Simulation summary

DFT-PBE gives a (001) slab of iron monosilicide (≈9-Å-thick layer) (remark: doubtful) a computed E_g of 0.00 eV.
DFT-PBEsol gives the (001) surface of Co2CuAl in C2/c (8.3 Å film) a computed E_g of 0.00 eV.
DFT-HSE06 predicts that Si2GeN4 in P21/m has a computed E_g of 5.26 eV.
HSE06@PBE gives MgZnHf2O6 in R3 a computed E_g of 5.80 eV.
PBE+D3(BJ) gives a sheet of Sb2STe2 in R3m (3 layers) a computed E_g of 0.00 eV.
In experiments on Sb2O3 (Pccn), the optical gap is 3.32 eV (taking the transition as direct, at an unstated temperature, by diffuse reflectance, on a powder). DFT-PBEsol predicts that the (001) surface of Sb2O3 in Pccn (8.1 Å film) has a computed E_g of 2.12 eV.
DFT (LDA) predicts that the (0001) surface of Li3Al2 in R-3m (14.1 Å film) has a computed E_g of 0.00 eV.
As measured, bulk Cd2P3I (C2/c) has a band gap of 1.74 eV (powder). DFT-PBEsol gives the (001) surface of Cd2P3I in C2/c (11.1 Å film) (remark: doubtful: the gap is so narrow that the bands may be crossed or inverted) a computed E_g of 0.10 eV.
When InGaP2 (phase not stated) is measured, the band gap is 1.8 eV. HSE06@PBE gives InGaP2 (indium gallium phosphide) in Pmn2_1 a computed E_g of 1.72 eV.
In the lab, Ga0.2In0.8P (alloy, F-43m) shows a band gap of 1.54 eV (single crystal, 300 K, direct, absorption). PBE+D3 predicts that In4GaP5 in Cm has a computed E_g of 0.34 eV.
DFT-PBE predicts that WSeTe in P6_3mc has a computed E_g of 0.81 eV.
DFT-HSE06 gives Cd2HfTiO6 (cadmium hafnium titanium oxide) in R3 a computed E_g of 4.10 eV.
DFT-r2SCAN predicts that the (110) face of YScN2 (yttrium scandium nitride) in P4/mmm (4.7 Å thick layer) has a computed E_g of 0.76 eV.
DFT-PBEsol gives Zr3NbMo2N6 (zirconium niobium molybdenum nitride) in Cm a computed E_g of 0.00 eV.
DFT-PBE gives the (11-20) face of PbSiC2 in P3m1 (3.4 Å thick layer) a computed E_g of 0.81 eV.
DFT-HSE06 gives Zr3Hf3N6SO2 in Cm a computed E_g of 2.25 eV.